According to r²SCAN, columbite-type O2Sn has a cell volume per atom of 11.9 Å3/atom. As measured, O2Sn (P42/mnm) has a volume of 11.91 Å³/atom (diffraction).
At the GGA-PBEsol level, Cr5Mn (#65) shows a heat of formation of 0.01 eV atom⁻¹.
At the PBEsol+DMFT level, a neutral germanium-on-manganese antisite defect in CuGe2MnY (#119) (calculated in a cell of 25 atoms) shows a largest long-lived d-shell local moment in the paramagnetic state of 2.943 μ_B and a maximum instantaneous local moment of a d shell of 3.222 μ_B.
According to HSE, the (110) surface of BiIrSc (#216) (11.3 Å thick layer) has a density of states N(E) averaged over approximately E_F ± 0.2 eV of 0.461 states/eV per atom.
At the HSE level, the (10-10) surface of Pt3B2 (R-3c) (3.4 Å film) shows a work function φ of 5.11 eV.
At the r²SCAN level, the (010) surface of Pd8AgZn2 (Immm) (10.3 Å film) shows a work function φ of 4.83 eV.
According to r2SCAN+rVV10, a scandium substitutional on magnesium in CsK3Mg2Pb2 (#6) (1 out of 8) (remark: doubtful: it includes the strain energy of another functional's geometry) has a substitutional energy of 1.14 eV.
According to BEEF-vdW, a sheet of HgI2 has an E_vac − E_CBM of 4.66 eV.
According to r2SCAN+rVV10, the (100) surface of AgNiZn4 (#12) (8.6 Å thick layer) has a work function φ of 3.76 eV.
According to PET-OMat-S (machine-learned potential), AlFe4Si2V (#166) (remark: without LO-TO splitting) has a highest Γ-point phonon frequency of 377 1/cm.
According to GGA-PBEsol, a neutral iridium-on-zinc antisite defect in Ca2Ga3Ir4Zn (#115) (calculated in a cell of 40 atoms) has a density of states N(E) averaged over approximately E_F ± 0.4 eV of 0.491 states/eV per atom.
At the HSE level, CoV5 (#65) shows a density of states N(E) averaged over approximately E_F ± 0.2 eV of 0.579 states/eV per atom.
According to GGA-PBEsol, the (101) surface of Co2Fe (I4/mcm) (3.4 Å film) has a magnetic moment per atom of 2.18 μ_B/atom.
At the HSE level, the neutral oxygen interstitial in AlIn6P5Sb2 (#1) (28-atom cell, chemical potentials of the pure elements) (remark: doubtful: it includes the strain energy of another functional's geometry) shows a defect formation energy of -2.61 eV.
At the LDA level, BiI6InRb2 (#146) shows an electron effective mass m* of 0.20 m₀.
According to rev-vdW-DF2, the (101) surface of Hf4MoPd (#123) (9.4 Å thick layer) has a density of states N(E) averaged over approximately E_F ± 0.2 eV of 1.282 states/eV per atom.
According to HSE12s, the (010) surface of YNiZn3 (P21/m) (4.0 Å film) has a work function φ of 3.42 eV.
At the r²SCAN level, a cadmium substitutional on germanium in kesterite Cu2GeS4Zn (1 out of 4) (remark: doubtful: the moment doesn't fit the electron count, so bands are partly filled on this k-mesh) shows a total magnetization of the cell of 0.593 μ_B and a maximum local spin moment of 0.043 μ_B.
According to HISS, the (101) surface of BaFe2O6Sr2 (#139) (3.8 Å thick layer) (remark: not the ground state) has a computed E_gap of 4.24 eV.
According to r2SCAN+D3(BJ), a neutral aluminum-on-arsenic antisite defect in AlAsSe3 (#12) (calculated in a cell of 30 atoms) has a computed max. energy gap near E_F of 1.187 eV and a computed energy gap between occupied and unoccupied states of 1.187 eV.
At the GGA-PBEsol level, BLaNPt (#129) shows a lowest zone-centre optic mode frequency (negative when imaginary) of 61.27 1/cm.
According to vdW-DF-cx, Se2SnZn (#59) has a computed energy gap between occupied and unoccupied states of 0.000 eV.
At the GGA-PBEsol level, a neutral scandium self-interstitial in N5Sc8 (#166) (calculated in a cell of 52 atoms) shows a density of states N(E) averaged over approximately E_F ± 0.4 eV of 0.427 states/eV per atom.
According to SevenNet-0 (machine-learned potential), AgCu3Hg3Pt (#47) has a cell volume per atom of 17.0 Å3/atom.
At the r²SCAN level, a strontium substitutional on barium in BaCuSi (#198) (1 out of 8) shows a density of states N(E) averaged over approximately E_F ± 0.4 eV of 0.525 states/eV per atom.
At the vdW-DF3-opt1 level, the (110) surface of Heusler InPt2Sc (4.6 Å thick layer) (remark: doubtful) shows a work function φ of 4.17 eV.
According to r²SCAN, Sc6PtS2 (P-62m) has a C33 of 129.8 GPa, a C44 of 64.50 GPa, a Poisson's ratio (Hill) of 0.377, a polycrystalline longitudinal elastic wave velocity v_l of 4.852 km s⁻¹, an aggregate shear-wave velocity V_S of 2.157 km s⁻¹ and an elastic Debye temperature θ_D of 271.4 K.
According to HISS+SOC, BaO8TiV2 (#12) has a computed lowest direct bandgap of 4.620 eV.
According to GGA-PBEsol, La2O7Si2 (#12) has a maximum zone-centre phonon frequency ω_max of the modelled cell of 1011 1/cm.
At the GGA-PBEsol level, the (100) surface of CaO8V2Zr (#119) (10.5 Å thick layer) shows an E_vac − E_CBM of 4.92 eV.
According to mTASK, Ga substituting for W in a sheet of WSeTe (6.25% Ga) (remark: doubtful) has a work function φ of 4.59 eV.
According to GAM, the neutral hydrogen interstitial in Mo3S6Se2W (#44) (24-atom cell, chemical potentials of the pure elements) (remark: doubtful: it includes the strain energy of another functional's geometry) has a defect formation energy of 1.51 eV.